| compound | space group | case | measured | method | remark | result |
|---|---|---|---|---|---|---|
| ScInN2 | P3m1 | - | - | PBEsol | - | mass density 5.314 g/cc; mean NN distance 2.110 angstrom; a-axis length 3.565 angstrom; lattice parameter c 10.66 angstrom; mean distance d_avg of the 4 nearest atoms from the In site 2.162 angstrom |
| HfSiC2 | R3m | - | - | PBE | doubtful | effective mass of electrons 0.67 mₑ |
| chalcopyrite CuAlSe2 | - | - | - | PBEsol | - | C33 98.49 GPa; C44 40.45 GPa; VRH Poisson's ratio 0.323; polycrystalline longitudinal sound velocity 4.827 km/s; speed of sound (shear waves, polycrystal) 2.469 km/s; elastic Debye temperature θ_D 296.9 K |
| fcc Pt | - | under biaxial strain of +1.2% in the (001) plane | unstrained Pt (Fm-3m): resistivity 10.5 μΩ cm (polycrystal, 293 K, handbook value) | r2SCAN | - | electrical resistivity at 300 K 11.0 uOhm cm |
| Cd2MgS3 (cadmium magnesium sulfide) | P3m1 | - | - | PBEsol | - | Hill shear modulus 17.67 GPa; aggregate Young's modulus Y (VRH) 48.30 GPa; C11 90.44 GPa; C12 48.84 GPa; C13 42.61 GPa |
| beta-SrCN2 | - | under biaxial strain of +1.6% in the (0001) plane | - | PBEsol | - | minimum optical phonon frequency ω_min at the Γ point (imaginary modes negative) 194.1 cm-1 |
| intermetallic HfOs | Pm-3m | - | a = 3.239 Å (CsCl type) | PBEsol | - | a-axis length 3.225 angstrom; mass density 18.26 g/cc; mean NN distance 2.793 angstrom |
| Cu | Fm-3m | +2.25% biaxial (001) strain at constant perpendicular cell length | unstrained Cu (Fm-3m): resistivity 1.75 μΩ cm (cold-worked), resistivity 1.673 μΩ cm (bulk), electron–phonon coupling constant 0.13 (average over Fermi surface) | r2SCAN | - | phonon-limited basal-plane resistivity at 300 K 1.951 uOhm cm; ρ_ph(300 K) along c 1.961 uOhm cm; λ 0.140; electron mean free path λ (300 K) 35.74 nm |